First-principles data

K2Ir3O8 (C2/m) | DFT (r2SCAN) | bulk modulus 74 GPa
Se2Ta5 (I4/mmm, no. 139) | r2SCAN+rVV10 | bulk modulus 90 GPa
BiNaRh (P4/nmm, no. 129) | DFT (r2SCAN) | bulk modulus 40 GPa
Lu2RuSn2 (Pbam, no. 55) | DFT (r2SCAN) | bulk modulus 93 GPa
magnesioferrite (magnesium ferrite) | r2SCAN+U | bulk modulus 174 GPa; vs experiment: bulk modulus 182 GPa (inverse spinel, powder)
BCo4U (P6/mmm, no. 191) | DFT (r2SCAN) | bulk modulus 180 GPa
CuNi3 (I4/mmm, no. 139) | DFT (r2SCAN) | bulk modulus 205 GPa
Al2BaSi2 (Pnma, no. 62) | DFT (r2SCAN) | bulk modulus 62 GPa